defect chalcopyrite ZnGa2Se4, geometry: r2SCAN
functional: B3LYP
calculated band-gap energy: 2.76 eV
expt.: band gap 2.47 eV (powder, 295 K, diffuse reflectance)

monoclinic Zn2MoO4(SeO3) in P2_1, monoclinic
functional: r2SCAN0
calculated band-gap energy: 6.49 eV

triclinic AgPd(IO3)3 in P-1, triclinic, geometry: r2SCAN
functional: PBEsol-1/2
calculated band-gap energy: 1.82 eV

GdPdBi in F-43m
functional: DFT (LDA)
calculated band-gap energy: 0.18 eV
expt.: band gap 0.08 eV (polycrystal, Arrhenius slope of high-temperature resistivity)

orthorhombic cesium cadmium gold sulfide (CsCdAuS2) in Cmme, orthorhombic
functional: revTPSS
calculated band-gap energy: 2.24 eV
expt.: CsCdAuS2 (orthorhombic): band gap 3.06 eV

monoclinic Ag2In2GeSe6 in Cc, monoclinic, structure from r2SCAN with the rVV10 vdW correction
functional: CAM-B3LYP
calculated band-gap energy: 3.88 eV
expt.: band gap 1.62 eV (100 K, optical absorption edge)

tetragonal CuAs2O4 in P4_2/mbc, tetragonal
functional: AM05
calculated band-gap energy: 0.69 eV

tetragonal BaCuSeF in P4/nmm, tetragonal
functional: vdW-DF2
calculated band-gap energy: 1.10 eV
expt.: band gap 3.0 eV (P4/nmm, 298 K, bulk, undoped)

monoclinic CaAlSiN3 in Cc, monoclinic
functional: vdW-DF3-opt2
calculated band-gap energy: 3.33 eV
expt.: CaAlSiN3 (Cmc21): optical gap 5.3 eV (powder, absorption edge, approximate, diffuse reflection)

chalcopyrite CdSiP2, geometry: r2SCAN
functional: G0W0@r2SCAN
calculated band-gap energy: 2.17 eV
expt.: band gap 2.2 eV (chalcopyrite, 0 K)

alpha-NaVO3 in C2/c, monoclinic
functional: DFT-HSE06
calculated band-gap energy: 5.02 eV
expt.: band gap 3.1 eV (powder, 295 K, diffuse reflectance)

triclinic thallium niobium sulfide (Tl4Nb2S11) in P-1, triclinic, structure from r2SCAN with the rVV10 vdW correction
functional: DD-r2SCANH with spin-orbit coupling
calculated band-gap energy: 2.02 eV

natisite-type Li2TiGeO5
functional: revPBE+D3
calculated band-gap energy: 3.66 eV

rocksalt RbCl, structure from r2SCAN with the rVV10 vdW correction
functional: DFT-HSE06
calculated band-gap energy: 6.35 eV
expt.: band gap 8.2 eV (rocksalt, 80 K, direct, Γ15(3/2)-Γ1 interband threshold, optical absorption)

monoclinic osmium germanide (OsGe2) in C2/m, monoclinic
functional: LAK
calculated band-gap energy: 0.00 eV

orthorhombic Ag2GeS3 in Cmc2_1, orthorhombic, geometry: r2SCAN
functional: HISS
calculated band-gap energy: 2.15 eV
expt.: band gap 2.04 eV (powder, UV-vis diffuse reflectance)

monoclinic CsLaP4O12 in P2_1, monoclinic
functional: HSE06+D3
calculated band-gap energy: 7.26 eV

chalcopyrite ZnSnAs2 in I-42d, tetragonal
functional: DFT-HSE06
calculated band-gap energy: 0.71 eV
expt.: band gap 0.73 eV (chalcopyrite, 300 K)

tetragonal MnGeAs2 in I-42d, tetragonal
functional: PBE0
calculated band-gap energy: 2.39 eV

cubic potassium tantalum oxide (KTaO3) in Pm-3m, cubic
functional: BLYP
calculated band-gap energy: 2.14 eV
expt.: band gap 3.4 eV

monoclinic barium gallium selenide (BaGa4Se7) in Pc, monoclinic
functional: vdW-DF2
calculated band-gap energy: 1.02 eV
expt.: band gap 2.64 eV

monoclinic cadmium phosphide (CdP4) in P2_1/c, monoclinic, geometry: r2SCAN
functional: mBJ
calculated band-gap energy: 0.91 eV
expt.: band gap 0.91 eV

rocksalt YbTe
functional: HSE06, corrected for spin-orbit coupling
calculated band-gap energy: 1.01 eV
expt.: band gap 2.0 eV

perovskite KZnF3 in Pm-3m
functional: DFT-HSE06
calculated band-gap energy: 6.28 eV

monoclinic yttrium molybdenum oxide (Y2Mo4O15) in P2_1/c, monoclinic
functional: B3LYP
calculated band-gap energy: 5.17 eV
expt.: optical gap 3.5 eV (roughly, from a Tauc plot for an indirect gap, at an unstated temperature, by diffuse reflectance, on a powder)

fayalite (Fe2SiO4)
functional: PBE0
calculated band-gap energy: 3.92 eV

Tl2Hg3Te4 in C2/c, on the r2SCAN+rVV10 structure
functional: GLLB-SC
calculated band-gap energy: 1.22 eV
expt.: optical gap 0.9 eV (at an unstated temperature)

monoclinic Pb7O4(BO3)Br3 in C2/c, monoclinic, geometry: r2SCAN
functional: r2SCANh
calculated band-gap energy: 2.89 eV

orthorhombic Sr4V2O4(Se2O5)(SeO3)4 in Fdd2, orthorhombic, geometry: r2SCAN
functional: r2SCANh
calculated band-gap energy: 3.83 eV
expt.: band gap 2.66 eV (powder, UV-vis diffuse reflectance)

NaCl-type TmTe, 4f electrons treated as valence, r2SCAN+U geometry
functional: PBEsol with Hubbard-I f levels
calculated band-gap energy: 0.30 eV
expt.: band gap 0.3 eV (4f-5d gap)

monoclinic AuTeI in P2_1/c, monoclinic
functional: PBE+D3
calculated band-gap energy: 0.78 eV
expt.: optical gap 0.9 eV (approximate value, spectral reflectance)

orthorhombic iron aluminum silicide (Fe3Al2Si4) in Cmcm, orthorhombic
functional: HSEsol
calculated band-gap energy: 0.00 eV